compound & space group & system & functional & remark & result & measured \\
\hline
silicon monotelluride (SiTe) & C2, no. 5 & -0.5% uniaxial strain along [100] & r2SCAN+D3(BJ) & - & computed smallest direct gap 0.892 eV & - \\
CBr3F & Pnma & at 3 GPa & HSE06+D3(BJ) & - & computed smallest direct gap 4.699 eV; hole mass (harmonic mean over directions) 2.209 m_e & - \\
Be2GeSb4Sn & I-4, no. 82 & - & DFT-r2SCAN & - & computed smallest direct gap 0.483 eV & - \\
Ag4SeF2 & P21/m & - & DFT-HSE06 & doubtful & computed smallest direct gap 0.663 eV & - \\
hexasodium disilicate (Na6Si2O7) & P2/c, no. 13 & -1% biaxial strain in the (001) plane & DD-r2SCANH & - & computed smallest direct gap 7.556 eV & - \\
Ga2O5Si & Cmcm, no. 63 & - & DFT-HSE06 & - & computed smallest direct gap 5.508 eV; median energy of the optical transitions 13.40 eV & - \\
Al3BP4 & Amm2, no. 38 & - & DFT-HSE06 & - & computed smallest direct gap 1.783 eV & - \\
elpasolite Cs2F6GaK & - & - & DD-r2SCANH & - & computed smallest direct gap 11.92 eV & - \\
F2O2Pd & P-1, no. 2 & at 2 GPa & MS1 & - & computed smallest direct gap 1.502 eV & - \\
Sn5GeN8 & R-3m & - & DFT-PBEsol & - & computed smallest direct gap 0.357 eV & - \\
krypton (Kr) & Fm-3m, no. 225 & +2% biaxial strain in the (111) plane & mBEEF & - & computed smallest direct gap 7.792 eV & unstrained Kr (solid, Fm-3m): band gap = 11.6 eV (single crystal) \\
O6Pb3Sn & R3, no. 146 & - & DD-PBE0 & - & computed smallest direct gap 3.340 eV & - \\
Bi2Cl8Hg3S2 & C2/m, no. 12 & -0.8% biaxial strain in the (100) plane & HSE06@PBE & - & computed smallest direct gap 4.149 eV & unstrained Bi2Cl8Hg3S2 (C2/m): band gap = 3.26 eV (optical measurement) \\
HfGeO4 & I-4m2 & - & DFT-HSE06 & - & computed smallest direct gap 5.260 eV & - \\
AgScSe2 & P3m1, no. 156 & - & DFT-PBEsol & - & computed smallest direct gap 1.383 eV & - \\
beta-GaSe & P63/mmc & +1% uniaxial strain along [0001], other dimensions held & DFT (LDA) & - & computed smallest direct gap 0.878 eV & unstrained GaSe (P63/mmc): smallest direct gap = 1.97 eV (powder, diffuse reflectance) \\